Simulation summary

We ran LDA on BaNb2O6 (barium metaniobate) [C2/m, #12] and found that its cell volume per atom is 15.0 Å^3/atom. In the lab, BaNb2O6 (P21/c) shows a volume of 13.86 Å³/atom (diffraction). When Mg2HgN2 [C2/m, #12] is calculated with LDA (remark: doubtful: it includes the strain energy of another functional's geometry), the formation energy per atom is -0.38 eV per atom. When RbHgInF6 [P312, #149] is calculated with HISS+SOC, the c33 is 22.25 GPa, the c44 is 10.37 GPa, the Hill-averaged Poisson ratio is 0.334, the polycrystalline P-wave velocity is 2.904 km s⁻¹, the polycrystalline shear wave velocity is 1.451 km s⁻¹ and the Debye temperature from elastic constants is 179.0 K. We ran HSE06 on D022 VPd3 [I4/mmm] (+2% biaxial strain in the (001) plane) (remark: doubtful: the cells may be in different spin or electronic states, so their differences needn't come from the stated change) and found that its net magnetization is 0.65 μB per atom. When ordered In0.375Ga0.625Sb [I-4m2, #119] is calculated with optB86b-vdW (remark: doubtful: it includes the strain energy of another functional's geometry), the formation energy referenced to the F-43m phases of InSb and GaSb is 15.57 meV/atom. When ordered Ga0.5Al0.5As [R-3m, #166] is calculated with HSE06, the cell volume per atom is 18.6 Å^3/atom. When NbFe2In [Fm-3m, #225] (biaxial ε∥ = +1%, (110) plane) is calculated with HSE06, the theoretical band-gap energy is 1.29 eV. When ordered In0.2Ga0.8P [I-4m2, #119] is calculated with r2SCAN+SOC, the cell volume per atom is 21.3 Å^3/atom. When Ti2CuAg3 [P-6m2, #187] (biaxial ε∥ = +1.5%, (11-20) plane) is calculated with EAM (force field), the elastic strain energy is 3.763 meV/atom and the average of the two in-plane principal stresses (tension taken as positive) is 2.249 GPa. When Cr2Pt [Fd-3m, #227] is calculated with LDA, the Hill-averaged Poisson ratio is 0.362, the polycrystalline P-wave velocity is 5.591 km s⁻¹, the polycrystalline shear wave velocity is 2.603 km s⁻¹ and the Debye temperature from elastic constants is 379.9 K. When Ti2AlC [R-3m, #166] (biaxial ε∥ = -0.5%, (11-20) plane) is calculated with PBEsol, the electronic density of states near the Fermi level (within about 0.2 eV) is 0.367 states/eV per atom, the mean Fermi speed is 3.969 10⁵ m/s, the elastic strain energy is 0.723 meV/atom and the average of the two in-plane principal stresses (tension taken as positive) is -1.676 GPa. When Ag2SnSeSTe [Cc, #9] is calculated with SevenNet-0+D3(BJ) (machine-learned potential), the polycrystalline shear modulus in the Voigt-Reuss-Hill approximation is 4.90 GPa, the Hill-averaged Young's modulus is 14.22 GPa, the highest Gamma-point phonon wavenumber of the calculated cell is 306.6 cm-1, the formation energy referenced to the Cmc21 phases of Ag2SnSe2Te and Ag2SnS2Te is -0.513 meV/atom, the Hill-averaged Poisson ratio is 0.451 and the polycrystalline P-wave velocity is 3.107 km s⁻¹.